DFT results

r2SCAN predicts that neutral interstitial nitrogen (N_i) in hexagonal tricopper germanide (space group P6_3/mmc, no. 194) (24-atom host supercell, Cu-rich regime) has a defect formation energy of 2.43 eV.
SOGGA gives TiTaC2 (space group R-3m) a density of states N(E) averaged over approximately E_F ± 0.4 eV of 0.284 states/eV per atom.
PBEsol predicts that a thin (100)-oriented layer of ZnEuSbF (approx. thickness 8 Å, P instead of the outermost Sb) has a mean nearest-neighbor separation of 2.404 Å, a thickness excluding van der Waals radii of 5.941 Å and a distance from a substituted site to the nearest host atom in the film of 2.388 Å.
HISS gives the (110) face of tetragonal Cu4Pt5W (space group P4/mmm, no. 123) (3.9 Å thick) a density of states N(E) averaged over approximately E_F ± 0.2 eV of 0.554 states/eV per atom.
WC gives orthorhombic GaCo3Y4 (space group Pmm2, no. 25) (remark: doubtful: it includes the strain energy of another functional's geometry) a ΔH_f of -0.28 eV/atom.
HSE06 predicts that the (110) surface of Ag5Cu (space group P4/mmm) (8.1 Å film) has a workfunction of 4.07 eV.
MACE-MPA-0 (machine-learned potential) gives tetragonal tungsten mononitride (space group I4_1md, no. 109) a volume per atom of 10.1 A^3/atom. In experiments on WN (P-6m2), the volume is 10.23 Å³/atom (diffraction).
optPBE-vdW predicts that substitutional indium on the iron site (In_Fe) (next to 4 Fe and 4 Ge) in cubic Fe3Ge (space group Fm-3m, no. 225) (doped with 4.17% indium) (remark: doubtful: the k-mesh, or the interpolation on it, may be too coarse) has a M_tot per cell of 40.02 Bohr magnetons.
PBEsol gives Er substituting for Y in double perovskite Ba2YSbO6 (space group Fm-3m) (1 in 4) a substitution energy of 0.90 eV.
HSE06 predicts that the (100) face of stannite HgCu2GeTe4 (12.3 Å thick) has a conduction band minimum below the vacuum level of 4.56 eV.
r2SCAN+SOC gives the (100) face of tetragonal Cd2Cu9Ca (space group P4/mbm, no. 127) (4.1 Å thick) a workfunction of 4.39 eV.
HSE06 gives tetragonal RuLa5Se4 (space group I4/m, no. 87) a calculated energy band gap of 0.00 eV.
r2SCAN gives Sc substituting for Ti in TiPtCu4 (space group F-43m) (1 in 4) a density of states N(E) averaged over approximately E_F ± 0.4 eV of 0.480 states/eV per atom.
PET-OMat-S+D3(BJ) (machine-learned potential) gives a neutral Rb vacancy in RbAgI2 (space group I-4m2) (36-atom cell, from the pure elements) a defect formation energy of 2.91 eV.
vdW-DF2 predicts that Mo2AsS2 (space group P21/m) has a density of states N(E) averaged over approximately E_F ± 0.2 eV of 0.357 states/eV per atom.
WC predicts that the (010) face of monoclinic RhCoAs2 (space group P2_1/m, no. 11) (5.3 Å thick) (remark: doubtful: it includes the strain energy of another functional's geometry) has an E_surf of 1.42 J m-2.